Experiment gives LiPt7 (Fm-3m) a volume of 14.41 Å³/atom (diffraction). With RPBE, we obtain for LiPt7 (Fm-3m, No. 225) (compare: mixture) a RPBE equilibrium volume of 15.42 Å3/atom and a ΔE_f (RPBE) of -0.252 eV per atom. Calculations on a (013)-oriented surface of Ca3Pd2Ga9 (Immm, No. 71) with r2SCAN yield an E_surf of 1.05 J/m². With RPA, on RPBE's structures, we obtain for the (011) surface of MnP-type PdSi (Pnma) (sites: 2) a CO adsorption energy (RPA) of -0.14 eV. Calculations on AgHg2GaSe4 (I-42m, No. 121) with r2SCAN+rVV10 yield a mass density of 6.96 g/cm3, an energy relative to the most stable decomposition products of 14 meV per atom, an E_coh per atom of 2.68 eV per atom and a DOS(E_F) of 0.00 per eV per atom. With r2SCAN, we obtain for Ti2Ta2In (R-3m, No. 166) a magnetic moment per atom of 0.00 μ_B/atom. With RPBE, we obtain for a (111)-oriented surface of fluorite-type cobalt disilicide (Fm-3m, No. 225) an energy of oxygen adsorption with the revised Perdew–Burke–Ernzerhof (RPBE) functional of 0.11 eV, an energy of nitrogen adsorption with the revised Perdew–Burke–Ernzerhof (RPBE) functional of 0.75 eV and a difference in energy of adsorption (N minus O) at the GGA-RPBE level of 0.635 eV. With r2SCAN, we obtain for Sc2MoO6 (P321, No. 150) a B_0 of 168 GPa. Calculations on a (001)-oriented surface of Na2Ga7Ge (P-4m2, No. 115) with r2SCAN+rVV10 yield an E_surf of 0.95 J/m². Calculations on Chevrel phase InMo6Se8 (R-3) with r2SCAN yield a mass density of 6.74 g/cm3, an energy relative to the most stable decomposition products of 32 meV per atom, an E_coh per atom of 4.34 eV per atom and a DOS(E_F) of 0.63 per eV per atom. Calculations on stannite Cu2HgSiTe4 (I-42m) (face: (0 0 1)) with r2SCAN+rVV10, with faces that a learned potential relaxed and DFT didn't yield an energy of formation of a 5 nm nanocrystal based on surface slabs optimised with an ML potential instead of DFT of -0.021 eV per atom. Calculations on a (110)-oriented surface of CeRuRh (Imma, No. 74) with r2SCAN yield an electron work function of 3.29 eV. Calculations on Sc2GaTe (P63/mmc, No. 194) with r2SCAN yield a mass density of 5.13 g/cm3, an energy relative to the most stable decomposition products of 97 meV per atom, an E_coh per atom of 4.22 eV per atom and a DOS(E_F) of 0.46 per eV per atom. With r2SCAN, we obtain for a (111)-oriented surface of Ni2TiSi (Fm-3m, No. 225) (no spin) an E_surf of 2.10 J/m². With the study of doping limits (r2SCAN, against HSE06's band edges), we obtain for B3 calcium oxide an n-type doping limit (E_CBM − E_F) of -1.37 eV, a p-type pinning energy relative to the VBM of 0.01 eV and a doping limit (lesser of n-type and p-type) of -1.37 eV. With r2SCAN+rVV10, we obtain for CaHg2ZnTe4 (I-4) a G of 8 GPa and a Young's modulus of 22 GPa. With r2SCAN+rVV10, we obtain for Y2Ag3Cd3 (R3m) a G of 23 GPa and a Young's modulus of 62 GPa. With the study of doping limits (r2SCAN, against HSE06's band edges), we obtain for In5SnSb3Te (P1, No. 1) an n-type doping limit (E_CBM − E_F) of -0.33 eV, a p-type pinning energy relative to the VBM of 0.27 eV and a doping limit (lesser of n-type and p-type) of -0.33 eV. Calculations on a (010)-oriented surface of thallium metavanadate (TlVO3) (Pbcm, No. 57) with r2SCAN+rVV10 yield an E_surf of 0.52 J/m². With r2SCAN, we obtain for a (100)-oriented surface of LuPt2Si (Pnma, No. 62) an E_surf of 1.71 J/m². With r2SCAN, we obtain for a (1-10)-oriented surface of Gd3AuO6 (P-1, No. 2) an ionisation energy of 5.88 eV. With HSE06, we obtain for Ga3O3(AsO4) (R3m) a calculated VBM–CBM gap of 4.60 eV. Calculations on RbBiCl4 (Cmc21) with r2SCAN+rVV10 yield a mass density of 3.71 g/cm3, an energy relative to the most stable decomposition products of 37 meV per atom and an E_coh per atom of 3.05 eV per atom. With r2SCAN+rVV10, we obtain for Mg2Cu3Zn (P63/mmc, No. 194) a magnetic moment per atom of 0.00 μ_B/atom. With HSE06, we obtain for Zr3WN6 (Iba2, No. 45) a calculated VBM–CBM gap of 2.38 eV.